Computed values

DFT-LDA predicts that K$_2$Cs (No. 194) (-2% biaxial strain in the (0001) plane) has an atomic volume of 72 Å^3/atom.

PBE+D3(BJ) predicts that Sb$_2$SSeI$_2$ (No. 31) (-3% biaxial strain in the (001) plane) has an atomic volume of 29 Å^3/atom.

PET-OMat-S+D3(BJ) (machine-learned potential) predicts that MoWSe$_2$Te$_2$ (No. 156) (at 1.5 GPa) has an atomic volume of 21 Å^3/atom.

GGA-PBE predicts that beta-HGaO$_2$ (No. 31) (at 10 GPa) has an atomic volume of 8 Å^3/atom. As measured, HGaO2 (Pnma) at ambient pressure has a volume of 8.19 Å³/atom (diffraction).

GGA-PBE gives BaSr2Ti3O9 (Cmmm) an atomic volume of 13 Å^3/atom.

r2SCAN meta-GGA predicts that KLiTa2O6 (R32) (at 8 GPa) has an atomic volume of 11 Å^3/atom.

r2SCAN meta-GGA predicts that NbAlPbLaO$_6$ (No. 129) has an atomic volume of 12 Å^3/atom.

PBE+D3(BJ) predicts that SnMgO$_2$ (No. 99) (at 2 GPa) has an atomic volume of 16 Å^3/atom.

PET-OMAD-S (machine-learned potential) predicts that aluminum nitride (No. 216) has an atomic volume of 10 Å^3/atom. When AlN (P63mc) is measured, the volume is 10.43 Å³/atom (diffraction).

PET-OMat-S (machine-learned potential) gives InAgPdRe (No. 216) (at 4 GPa) an atomic volume of 17 Å^3/atom.

PET-OMat-S (machine-learned potential) gives Co2NiSi6 (I4/mmm) an atomic volume of 13 Å^3/atom.

PET-OMat-S (machine-learned potential) gives Ag$_2$EuKAs$_2$ (No. 164) an atomic volume of 26 Å^3/atom.